monoclinic GaAl6P6Sb (Cm), Al-site In (site 4 of 6), site fraction 1/18; DFT-r2SCAN; ΔE_sub: 0.81 eV
monoclinic Mg2Zn5O7 (Cm), neutral O vacancy defect (site 5 of 7), 28-atom supercell, referenced to the pure elements; DFT-PBEsol; formation enthalpy: 3.82 eV
monoclinic PtPd2Ag6 (C2/m); DFT-r2SCAN; density of states N(E) averaged over approximately EF ± 0.4 eV: 0.281 states/eV per atom
monoclinic In2Al5P2As5 (Cm), neutral P-on-As antisite defect (site 3 of 5), 42-atom supercell, referenced to the pure elements; DFT-HSE06 (remark: doubtful: it includes the strain energy of another functional's geometry); formation enthalpy: -0.11 eV
orthorhombic ordered Ag7Sn0.5Ge0.5 (Amm2), neutral O interstitial, 32-atom supercell, referenced to the pure elements; DFT-r2SCAN; formation enthalpy: -0.66 eV
cubic MgLa4Ru (F-43m); DFT (LDA); calculated E_LUMO − E_HOMO: 0.000 eV
rhombohedral CoNi5Al9 (R3); DFT-PBEsol; formation energy per atom: -0.60 eV atom⁻¹
monoclinic Ag4Al (C2/m), Ag-site Zn, site fraction 1/24; DFT-PBEsol; density of states N(E) averaged over approximately EF ± 0.4 eV: 0.273 states/eV per atom
orthorhombic BaSrZn4AlSn3 (I2_12_12_1); PET-MAD-S 1.6 (machine-learned potential); formation energy per atom: -0.42 eV atom⁻¹
Pd6Ga6Al2Cd (R-3); MACE-MPA-0 (machine-learned potential); modulus of rigidity (Hill average): 33.92 GPa; aggregate Young's modulus Y (VRH): 91.50 GPa; highest Γ-point phonon frequency of the simulation cell: 276.2 cm-1; ΔE_mix vs. P-3m1 Pd2Ga2Al and P-3m1 Pd2Ga2Cd: -0.181 meV/atom; νH: 0.349; longitudinal sound velocity vl (polycrystalline): 4.292 km s⁻¹
orthorhombic W5Al6 (Cmmm); revTPSS; density of states N(E) averaged over approximately EF ± 0.4 eV: 0.541 states/eV per atom
Nb4InC2P (P-6m2); SevenNet-0 (machine-learned potential); modulus of rigidity (Hill average): 52.26 GPa; aggregate Young's modulus Y (VRH): 142.4 GPa; C11: 228.3 GPa; C12: 119.6 GPa; C13: 150.2 GPa; C33: 282.3 GPa
MnPt3O8, Pt-site Cr in a sheet, site fraction 1/9; DFT-HSE06; calculated E_LUMO − E_HOMO: 1.499 eV; total spin moment ms of the cell: 11 Bohr magnetons; largest local spin magnetic moment μ_spin: 2.898 Bohr magnetons
Ta6PdPt (Pm-3); DFT (LDA); V/N: 16.5 A^3/atom
brookite (titanium(IV) oxide); DFT-HSE06; calculated electronic band gap: 3.80 eV; vs measured: band gap = 3.0 eV (brookite)
Ge2Si5 (C2/m); HISS; calculated electronic band gap: 1.30 eV
(11-20)-oriented rhombohedral Ti3AgS6 surface (R-3), slab thickness = 8.8 Å; r2SCAN+D3(BJ)-ATM; density of states N(E) averaged over approximately EF ± 0.2 eV: 0.394 states/eV per atom
orthorhombic K2PdSe2 (Cmc2_1); MACE-MPA-0 (machine-learned potential); formation energy per atom: -0.90 eV atom⁻¹
monoclinic SnGeZrF8 (Cm); r2SCAN+rVV10 (remark: doubtful: it includes the strain energy of another functional's geometry); formation energy per atom: -3.08 eV atom⁻¹
(1 0 0)-oriented tetragonal BaMg2PtAu surface (I4mm), slab thickness = 8.7 Å; vdW-DF3-opt1; work function φ: 3.41 eV
monoclinic Y3Zn4Al7 (C2/m), Zn-site Mg (9-fold site), site fraction 1/12; DFT-r2SCAN; density of states N(E) averaged over approximately EF ± 0.4 eV: 0.337 states/eV per atom
(0 1 0)-oriented monoclinic BaSrCrO4 surface (P2_1/m), slab thickness = 14.4 Å; DFT-HSE06; specific surface energy: 0.49 J/m²
(0 0 1)-oriented orthorhombic Ba3SnCl2 surface (Immm), slab thickness = 13.7 Å; DFT-PBEsol; density of states N(E) averaged over approximately EF ± 0.2 eV: 0.221 states/eV per atom
Ag2SnSe3 (Fdd2), (010) surface, 6.4 Å film; DFT-PBEsol; conduction band minimum below the vacuum level: 5.13 eV
RhPtSi (F-43m), Au substituting for Pt, 1 in 8; DFT-HSE06; density of states N(E) averaged over approximately EF ± 0.4 eV: 0.249 states/eV per atom
monoclinic YClBr2 (C2/m), nanosheet, 3 layers thick; optPBE-vdW; calculated min. direct gap: 3.961 eV
(1 0 1)-oriented tetragonal Sc5Ru4In surface (P4/mmm), slab thickness = 9.4 Å; PBEsol+DMFT; calculated electronic band gap: 0.00 eV
tetragonal Sc2HfIr9 (P4/mmm), neutral N interstitial, supercell of 24 atoms; DFT-HSE06; density of states N(E) averaged over approximately EF ± 0.4 eV: 0.492 states/eV per atom
BeO (P42/mnm); DFT-PBEsol; calculated largest gap near EF: 7.050 eV; calculated E_LUMO − E_HOMO: 7.050 eV; vs measured: BeO (wurtzite, P63mc): band gap = 10.6 eV
monoclinic PbCd3S4 (Cm), S-site Se (next to 3 Cd), site fraction 1/16; r2SCAN+rVV10 (remark: doubtful: it includes the strain energy of another functional's geometry); ΔE_sub: 0.31 eV
triclinic FrSbO3 (P-1), neutral Fr vacancy defect, 30-atom supercell, referenced to the pure elements; DFT-PBEsol (remark: doubtful: the cell isn't fully relaxed); formation enthalpy: 4.55 eV
monoclinic InGa2P3 (C2); DFT-PBEsol; V/N: 21.7 A^3/atom